r2SCAN run on TiWO5 (Pmn21), (100) surface, 7.6 Å film finished: calculated direct band gap = 2.797 eV
HSE06@PBE run on PbI2 (P63mc, hexagonal), ultrathin sheet, 1 layer finished: calculated direct band gap = 3.589 eV; vs experiment: bulk PbI2 (4-layer polytype, P63mc): band gap 2.54 eV (1.5 K)
PBEsol run on zinc-blende AlP(110) surface, 5.8 Å film finished: calculated direct band gap = 0.492 eV; vs experiment: bulk AlP (zincblende, F-43m): smallest direct gap 3.63 eV (4 K, optical)
PBE run on Mg3P2(11-20) surface (P-3m1, trigonal), 10.3 Å film finished: calculated direct band gap = 0.867 eV; vs experiment: bulk Mg3P2 (Ia-3): band gap 1.6 eV (approximate value)
optB86b-vdW run on 3R-MoSe2 (R3m, rhombohedral), ultrathin sheet, 3 layers finished: calculated direct band gap = 1.413 eV; vs experiment: bulk MoSe2 (P63/mmc): smallest direct gap 1.42 eV (bulk)
PBE run on ordered InP0.5As0.5(11-20) surface (P3m1, trigonal), 8.4 Å film finished: calculated direct band gap = 1.333 eV
LDA (VWN) run on rucklidgeite (PbBi2Te4) (R-3m), sheet, 1 layer finished: calculated direct band gap = 1.204 eV
HSE03 run on HfZrO4 (Pmmn), (010) surface, 3.6 Å film finished: calculated direct band gap = 5.025 eV